Simulation summary

When Cd2Ga2O5 (R3m) is calculated with PBEsol, the atomic volume is 13 Å3/atom.
We ran HSEsol on Ga$_8$N$_4$P$_2$SbAs (Cm) and found that its calculated bandgap energy is 0.0 eV.
When AuAg$_4$In (Cmmm) is calculated with HSE06, the E$_f$ is -0.1 eV per atom.
We ran rVV10 on C$_2$H$_4$P$_4$ (Cc) (at a pressure of 1.5 GPa) and found that its atomic volume is 14 Å3/atom.
We ran PBEsol on LaGaAsBi (C222$_1$) and found that its atomic volume is 26 Å3/atom.
We ran PET-OMAD-S (machine-learned potential) on Ti$_4$C$_3$Sn (R$\bar{3}$m) and found that its E$_f$ is -0.9 eV per atom.
We ran PBEsol on TiNbC (R3m) and found that its mean density of states in a window of roughly ±0.4 eV centred on E$_F$ is 0.721 states/eV per atom.
We ran r2SCAN on Nb$_3$Au$_2$ (I4/mmm) (biaxially strained by +0.5% in the (001) plane) and found that its atomic volume is 18 Å3/atom. When unstrained Nb3Au2 (I4/mmm) is measured, the volume is 17.34 Å³/atom (diffraction).
When HfNbSe$_2$Te$_2$ (Cm) is calculated with rVV10, the atomic volume is 27 Å3/atom.
When gamma′-Pt$_3$Al (biaxially strained by +2% in the (111) plane) is calculated with PBEsol, the atomic volume is 15 Å3/atom.
We ran BEEF-vdW on NbC (P-6m2) (+1.6% uniaxial strain along [0001], other dimensions held) and found that its calculated bandgap energy is 0.0 eV. When unstrained NbC (NaCl type, Fm-3m) is measured, the band gap is 0 eV (a metal, no gap).
When Mn$_2$Co$_3$Al (P$\bar{3}$m1) is calculated with PBEsol, the net magnetization is 1.3 μB per atom.
We ran r2SCAN+rVV10 on NiTaF6 (C2/m) (on the lattice of PdTaF6) and found that its net magnetization is 0.1 μB per atom.
When NaCaLuF6 (P3) is calculated with PET-MAD-S 1.6 (machine-learned potential), the K$_0$ is 87 GPa.
When TaRh (P4/mmm) is calculated with r2SCAN, the mean density of states in a window of roughly ±0.2 eV centred on E$_F$ is 0.717 states/eV per atom and the mean Fermi velocity ⟨v$_F$⟩ is 6.582 10⁵ m/s.
When CoCu5 (Cmmm) (at 5 GPa) is calculated with PBEsol+SOC, the net magnetization is 0.2 μB per atom.
When LaMnIrP2 (F222) is calculated with vdW-DF2, the mean density of states in a window of roughly ±0.4 eV centred on E$_F$ is 0.621 states/eV per atom.
We ran HSE06 on YAl$_3$O$_6$ (R$\bar{3}$) and found that its calculated bandgap energy is 6.9 eV.
When Sn4S5Te3 (P3m1) (+1% uniaxial strain along [1-100]) is calculated with rev-vdW-DF2, the mean density of states in a window of roughly ±0.4 eV centred on E$_F$ is 0.356 states/eV per atom, the strain energy is 0.350 meV per atom and the uniaxial stress σ (positive in tension) is 0.552 GPa.
When LaAuCu2 (Cmcm) is calculated with SevenNet-l3i5 (machine-learned potential), the lowest zone-center optical phonon frequency (negative if imaginary) is 61.13 cm⁻¹.
We ran RPA@r2SCAN on CuNbN2 (R-3m) and found that its E$_f$ is -0.4 eV per atom.
When Ga$_5$N$_4$P (R3m) is calculated with PBEsol, the mean density of states in a window of roughly ±0.2 eV centred on E$_F$ is 0.063 states/eV per atom.
We ran vdW-DF-C09 on LaPdAuSn2 (P4/nmm) (+1.5% uniaxial strain along [110]) and found that its atomic volume is 23 Å3/atom.
When bcc Mo is calculated with r2SCAN+rVV10, the atomic volume is 16 Å3/atom. When it is measured, the volume is 15.58 Å³/atom (diffraction).